Calculated properties

Crystal	Space group	Case	Theory	Remark	Result	experiment
monoclinic NiCo3Rh2	C2/m	-	PBEsol	-	mean atomic volume 11.6 Å³/atom	-
hexagonal nickel germanide	P6_3/mmc	-	r2SCAN	without LO-TO splitting	highest-frequency Γ mode without LO–TO splitting 318 cm-1	-
HfZrTiTeSe5	P1	-	rVV10	-	mean atomic volume 25.9 Å³/atom	-
tetragonal Ti2ZrHfAs2	I4mm	at a pressure of 5 GPa	MACE-MPA-0 (machine-learned potential)	-	frequency of the lowest Γ-point optical mode (negative values denote imaginary frequencies) 105.7 cm-1	-
rhombohedral Al4Pt	R-3m	in the unit cell of NiAl4	LDA	-	electronic density of states near the Fermi level (within about 0.2 eV) 0.352 states/eV per atom	-
orthorhombic Al6Os3Ti2Hf	Imm2	-	PET-OMat-S (machine-learned potential)	-	ΔH_f -0.48 eV per atom	-
rhombohedral AlMn2Fe2	R-3m	-	PET-OMat-S (machine-learned potential)	-	bulk modulus B_0 151 GPa	-
wurtzite beryllia	P6_3mc	-	HSE06	-	computed E_g 9.53 eV	band gap 10.6 eV (wurtzite)
Cr3Si-type SnMo3	-	-	PBEsol	-	electronic density of states near the Fermi level (within about 0.4 eV) 0.579 states/eV per atom; G_Hill 111.8 GPa; VRH Young's modulus 289.7 GPa; elastic stiffness constant C11 428.7 GPa; elastic stiffness constant C12 139.1 GPa; elastic stiffness constant C44 94.01 GPa	-
orthorhombic Al3InP2SbAs	Amm2	-	SG4	-	computed E_g 0.00 eV	-
trigonal K3HCl2	P-3m1	+0.75% axial strain in the [11-20] direction	HSE06	-	computed lowest direct bandgap 5.281 eV	-
trigonal CV2	P-3m1	-	GFN1-xTB (tight binding)	-	mean atomic volume 10.8 Å³/atom	CV2 (Pbcn): volume 10.99 Å³/atom (diffraction)
tetragonal SnV2	I4/mmm	(100) in-plane biaxial strain of +2%	LDA	without LO-TO splitting	highest-frequency Γ mode without LO–TO splitting 294 cm-1	-
tetragonal Al2Mg6Sr	P4/mmm	-	PBEsol	-	mean atomic volume 24.0 Å³/atom	-
orthorhombic Ga3InP3As	Amm2	ε = +1% along [001], all other strain components zero	GFN1-xTB (tight binding)	-	strain energy 0.702 meV/atom; stress along the uniaxial loading direction (positive for tension) 0.969 GPa	-
tetragonal Cu2NiFe	I-4m2	-	LAK	-	magnetic moment 0.99 μB per atom	-
tetragonal CuAg2Mo2	I4mm	-	PET-OMat-S (machine-learned potential)	-	elastic stiffness constant C44 77.16 GPa; polycrystalline Poisson's ratio ν (Hill average) 0.360; speed of sound (longitudinal, polycrystalline) 4.672 km/s; transverse acoustic velocity v_T in polycrystalline form 2.182 km/s; Θ_D (elastic) 293.3 K	-
rhombohedral AgCu3LuMg	R3m	-	PBEsol	-	bulk modulus B_0 107 GPa	-
trigonal PbCd5S4Se2	P3m1	-	HSE06	-	computed lowest direct bandgap 1.842 eV	-
cubic PbNi3	Pm-3m	in the unit cell of Pt3Pb	PET-OMat-S (machine-learned potential)	without LO-TO splitting	highest-frequency Γ mode without LO–TO splitting 100 cm-1	-
monoclinic In3BN2As2	Cm	-	HSE06	-	computed E_g 0.00 eV	-
monoclinic TaB2F8	C2/m	-	rVV10	-	mean atomic volume 13.9 Å³/atom	-
rhombohedral VInO2	R-3m	shear strain of +4.5% between the [0001] and [1-100] directions	PBEsol+SOC	-	electronic density of states near the Fermi level (within about 0.2 eV) 0.820 states/eV per atom; maximum site-projected spin moment 1.597 Bohr magnetons; maximum absolute local orbital moment 0.048 Bohr magnetons	-
zinc blende beryllium sulphide	F-43m	+2% axial strain in the [110] direction	r2SCAN	without LO-TO splitting	highest-frequency Γ mode without LO–TO splitting 556 cm-1	-
orthorhombic CaO3	Aea2	(001) in-plane biaxial strain of +0.5%	r2SCAN	without LO-TO splitting	highest-frequency Γ mode without LO–TO splitting 929 cm-1	-
cubic TiK2TeO6	Fm-3m	-	RS-DDH	-	computed lowest direct bandgap 3.387 eV	-
monoclinic AuBS2	P2_1	in the unit cell of AgBS2	AK13	-	computed lowest direct bandgap 1.178 eV	-
monoclinic Al3Ru	C2/c	-	HISS	-	computed E_g 0.00 eV	-
hexagonal InAg3	P-6m2	-	r2SCAN	-	bulk modulus B_0 84 GPa	-
orthorhombic SnK2BrI3	Immm	-	LDA	without LO-TO splitting	highest-frequency Γ mode without LO–TO splitting 131 cm-1	-
tetragonal Ru6WNbSi4	I4/mmm	+1% axial strain in the [001] direction	PET-OMAD-S (machine-learned potential)	-	frequency of the lowest Γ-point optical mode (negative values denote imaginary frequencies) -93.11 cm-1	-
tetragonal CuPt3	P4/mmm	in the unit cell of Au3Cu	r2SCAN	-	in-plane ρλ product 5.661 10⁻¹⁶ Ω m²; out-of-plane (c-axis) ρλ product 7.141 10⁻¹⁶ Ω m²	-